{"formula": "hexagonal TaCo3Si2", "sg": "P6/mmm, hexagonal", "xc": "r2SCAN", "remark": "the magnetic order is undecided", "maximum local magnetic moment [μ_B]": 0.32, "magnetization [T]": 0.00, "absolute value of the spin polarization at E_F [%]": 0.0, "min(E_non-FM) − E_FM [meV per magnetic atom]": -2}
{"formula": "cubic Cs2HgSbI6", "sg": "Fm-3m, cubic", "xc": "r2SCAN", "net magnetization [μ_B/atom]": 0.00}
{"formula": "orthorhombic MnAlB", "sg": "Cmcm, orthorhombic", "xc": "r2SCAN", "volume [Å³ per atom]": 10.5}
{"formula": "tetragonal NaHgTl2", "sg": "P4/mmm, tetragonal", "xc": "r2SCAN", "formation energy from the elements [eV atom⁻¹]": -0.12}
{"formula": "orthorhombic CoPt3O6", "sg": "Cmmm, orthorhombic", "xc": "HSE06", "net magnetization [μ_B/atom]": 0.00}
{"formula": "tetragonal BiOCl", "experiment": "smallest direct gap = 3.5 eV (298 K, optical absorption), density = 7.7 g/cm³ (bismoclite, calculated from X-ray cell)", "xc": "HSE06+D3", "calculated minimum direct band gap [eV]": 4.19, "theoretical density [g cm⁻³]": 8.03, "energy relative to the most stable decomposition products [meV atom⁻¹]": -121}
{"formula": "monoclinic Rb2CuP3S9", "sg": "Cc, monoclinic", "xc": "r2SCAN", "theoretical density [g cm⁻³]": 2.28, "energy relative to the most stable decomposition products [meV atom⁻¹]": 15, "E_coh [eV atom⁻¹]": 3.46}
{"formula": "hexagonal MoTe2", "sg": "P-6m2, hexagonal", "experiment": "MoTe2 (phase not stated): band gap = 1.0 eV (approximate)", "xc": "HSE06", "calculated band gap [eV]": 1.46}
{"formula": "tetragonal SrMn2Sb2", "sg": "I4/mmm, tetragonal", "xc": "r2SCAN+rVV10", "calculated minimum direct band gap [eV]": 0.84}
{"formula": "monoclinic NiMnO(PO4)", "sg": "C2/c, monoclinic", "xc": "HSE06", "calculated band gap [eV]": 2.39}
{"formula": "tetragonal LiFe3As2", "sg": "P4mm, tetragonal", "xc": "PBE", "maximum local magnetic moment [μ_B]": 2.61, "magnetization [T]": 0.00, "absolute value of the spin polarization at E_F [%]": 0.0, "min(E_non-FM) − E_FM [meV per magnetic atom]": -22}
{"formula": "tetragonal Ni5Zn3Al2", "sg": "P4/mmm, tetragonal", "xc": "r2SCAN", "volume [Å³ per atom]": 11.6}
{"formula": "monoclinic MnWO4", "sg": "P2/c, monoclinic", "xc": "r2SCAN+U+rVV10", "calculated band gap [eV]": 2.50}
{"formula": "tetragonal BaO", "sg": "P4/nmm, tetragonal", "experiment": "BaO (Fm-3m): cohesive energy = 983 kJ/mol, or 5.09 eV per atom (298 K, standard enthalpy of atomisation); BaO (rock salt, Fm-3m): density = 5.992 g/cm³ (298 K, X-ray density)", "xc": "r2SCAN", "theoretical density [g cm⁻³]": 6.21, "E_coh [eV atom⁻¹]": 5.09}
{"formula": "hexagonal ScTa3N4", "sg": "P63/mmc, hexagonal", "xc": "PBE", "formation energy from the elements [eV atom⁻¹]": -1.38}
{"formula": "orthorhombic LuFeO3", "sg": "Pnma", "case": "compare: mixture", "experiment": "optical gap = 2.06 eV (orthorhombic perovskite, powder, UV-visible absorbance)", "xc": "RPBE", "RPBE band gap [eV]": 0.76}
{"formula": "MgAu2IrO4", "sg": "P2/m", "xc": "r2SCAN", "volume [Å³ per atom]": 12.7}
{"formula": "tetragonal La2Pd2O5", "sg": "P42/m, tetragonal", "xc": "r2SCAN", "formation energy from the elements [eV atom⁻¹]": -2.40}
{"formula": "trigonal Li7ZnSi", "sg": "P3m1, trigonal", "xc": "PBE", "formation energy from the elements [eV atom⁻¹]": -0.16}
{"formula": "hexagonal BaAuPb", "sg": "P-62m, hexagonal", "xc": "PBE", "theoretical density [g cm⁻³]": 9.49, "energy relative to the most stable decomposition products [meV atom⁻¹]": 11, "E_coh [eV atom⁻¹]": 3.23, "DOS at the Fermi level [per eV per atom]": 0.52}
{"formula": "monoclinic NiFeO(PO4)", "sg": "C2/c, monoclinic", "case": "element: Ni", "xc": "PBEsol+U+V (U and V by linear response)", "band gap calculated with PBEsol+U+V [eV]": 2.89}
{"formula": "orthorhombic BaFeN2", "sg": "Cmce, orthorhombic", "xc": "r2SCAN", "theoretical density [g cm⁻³]": 5.81, "energy relative to the most stable decomposition products [meV atom⁻¹]": -18, "E_coh [eV atom⁻¹]": 4.65}
{"formula": "cubic NaNbF6", "sg": "Fm-3m, cubic", "xc": "r2SCAN", "volume [Å³ per atom]": 18.2}
{"formula": "α-CsReO4", "sg": "I41/amd, tetragonal", "experiment": "CsReO4 (orthorhombic H0_4, Pnma): density = 4.99 g/cm³", "xc": "r2SCAN", "theoretical density [g cm⁻³]": 4.93, "energy relative to the most stable decomposition products [meV atom⁻¹]": 10, "E_coh [eV atom⁻¹]": 5.26}
{"formula": "rhombohedral ZnMnF6", "sg": "R-3, rhombohedral", "xc": "r2SCAN+U", "calculated band gap [eV]": 3.18}
{"formula": "Mg2Al", "sg": "P-62m", "xc": "r2SCAN", "formation energy from the elements [eV atom⁻¹]": 0.01}
{"formula": "hexagonal K2BaTl6", "sg": "P63/m, hexagonal", "xc": "r2SCAN", "volume [Å³ per atom]": 33.8}
{"formula": "orthorhombic CeVO3", "experiment": "volume = 11.87 Å³/atom (diffraction)", "xc": "PBE", "volume [Å³ per atom]": 12.0}
{"formula": "monoclinic FeSi", "sg": "P21/c, monoclinic", "case": "NM calculation", "xc": "r2SCAN", "volume [Å³ per atom]": 10.6}
{"formula": "orthorhombic BaGa2Se4", "sg": "Cccm, orthorhombic", "experiment": "density = 4.78 g/cm³ (SrAl2Se4 type, directly measured density)", "xc": "r2SCAN+rVV10", "theoretical density [g cm⁻³]": 4.91, "energy relative to the most stable decomposition products [meV atom⁻¹]": -29, "E_coh [eV atom⁻¹]": 4.00}
{"formula": "β-FeO(OH)", "sg": "I4/m, tetragonal", "experiment": "density = 3.555 g/cm³ (akaganeite (β), calculated from X-ray cell)", "xc": "PBE", "theoretical density [g cm⁻³]": 3.52, "energy relative to the most stable decomposition products [meV atom⁻¹]": 71, "E_coh [eV atom⁻¹]": 4.48}
{"formula": "Sr2MnFeO6", "sg": "C2/m", "xc": "r2SCAN", "formation energy from the elements [eV atom⁻¹]": -2.44}